Calculated properties

| crystal | space group | case | method | remark | result | measured |
|---|---|---|---|---|---|---|
| AgAl₃ | Pm3̄m, No. 221 | - | EAM (force field) | - | G_VRH 27.50 GPa; VRH Young's modulus 75.33 GPa; elastic stiffness constant C11 123.9 GPa; elastic stiffness constant C12 82.30 GPa; elastic stiffness constant C44 33.16 GPa; Poisson's ratio (Hill) 0.369 | - |
| CdZn3S2Te2 | P-4m2 | -1.6% biaxial strain in the (001) plane | PBE | doubtful | reciprocal of the direction-averaged inverse hole effective mass 0.214 m0 | - |
| Co₃Pd | C2/m, No. 12 | spins ferromagnetic | PBE | - | net magnetic moment μ 1.40 μ_B/atom | - |
| GaAlNAs | I-4m2 | - | r2SCAN | doubtful: it includes the strain energy of another functional's geometry | total energy with respect to the Pmm2-ordered phase 3.899 meV atom⁻¹ | - |
| B2 RuAl | Pm-3m | - | r2SCAN | - | K0 224 GPa | bulk modulus = 208 GPa (polycrystal, experimental column of Table 8) |
| NaNbO₂S | P4/mmm, No. 123 | - | PBEsol | doubtful | CBM effective mass 0.24 m0 | - |
| cubic potassium hexabromostannate | Fm3̄m, No. 225 | +0.8% biaxial strain in the (001) plane | PBEsol | - | energy difference ΔE with respect to the unstrained lattice 0.160 meV atom⁻¹; average in-plane stress (tensile positive) 0.138 GPa | - |
| 1T-hafnium diselenide | - | - | HSEsol | - | calculated direct gap Eg,dir 2.099 eV | smallest direct gap = 2.02 eV (1T, reflectivity) |
| InBNBi | Cm, No. 8 | on the lattice of InBNSb | rev-vdW-DF2 | - | electronic density of states near the Fermi level (within about 0.2 eV) 0.322 states/eV per atom; ⟨vF⟩ 7.356 10⁵ m/s | - |
| ordered Hf₀.₅Zr₀.₅O₂ | P4̄m2, No. 115 | - | r2SCAN | - | calculated energy band gap 4.81 eV | - |
| Sc6CoTe2 | P-62m | - | PBEsol | - | lattice parameter along the a axis 7.652 Å; unit-cell edge length c 3.696 Å; mass density 5.173 g/cm3; mean NN distance 2.806 Å; smallest first-neighbour distance of cobalt 2.580 Å; longest Co–neighbour distance in the first coordination sphere 2.580 Å | a = 7.718 Å (polycrystal, 295 K, powder X-ray diffraction) |
| WSSe | P3m1, No. 156 | +1.5% uniaxial strain along [11-20] | GFN1-xTB (tight binding) | - | V/N 18.0 Å3/atom | - |
| SnHgSeTe | Pmm2 | +4.5% uniaxial strain along [010] | r2SCAN | doubtful | smallest first-neighbour distance of selenium 2.725 Å | - |
| VNbAl₆ | C2/m, No. 12 | at 8 GPa | vdW-DF | - | V/N 14.9 Å3/atom | - |
| PdCoGeSi | Pmn2₁, No. 31 | - | PET-OMat-S (machine-learned potential) | - | V/N 14.1 Å3/atom | - |
| iridium | - | - | PBE | - | V/N 14.5 Å3/atom | volume = 14.15 Å³/atom (diffraction) |
| ScInGa₂O₆ | R3, No. 146 | -1% uniaxial strain along [1-100] | PBEsol | - | V/N 10.8 Å3/atom | - |
| TlGaSSe | P6̄m2, No. 187 | -2% uniaxial strain along [1-100] | PET-OMAD-S+D3(BJ) (machine-learned potential) | - | V/N 23.9 Å3/atom | - |
| MnNiP₂S₆ | C2, No. 5 | +2.4% biaxial strain in the (001) plane | HSE06 | - | net magnetic moment μ 0.30 μ_B/atom | - |
| ordered Ti₀.₅Hf₀.₅Se₂ | P3̄m1, No. 164 | - | LDA (VWN) | - | calculated energy band gap 0.00 eV | - |
| BaGaSnH | P3m1, No. 156 | on the lattice of SrGaSnH | PBE | - | mean NN distance 2.192 Å; ⟨dNN⟩ (Ba site, 3-fold coordination) 2.626 Å | - |
| W₃MoSSe₇ | P3m1, No. 156 | +2% biaxial strain in the (0001) plane | r2SCAN+rVV10 | - | reciprocal of the direction-averaged inverse hole effective mass 0.820 m0 | - |
| magnesium sulphide | P3m1, No. 156 | +1% biaxial strain in the (0001) plane | HSE06@PBE | - | calculated energy band gap 4.22 eV | - |
| Mg₅Cu₂O₇ | C2/m, No. 12 | - | SevenNet-0 (machine-learned potential) | - | G_VRH 52.57 GPa; VRH Young's modulus 142.5 GPa; Poisson's ratio (Hill) 0.355; vL (polycrystal) 7.242 km s⁻¹; transverse sound velocity vt of the polycrystalline aggregate 3.433 km s⁻¹; θD from the mean sound velocity 541.3 K | - |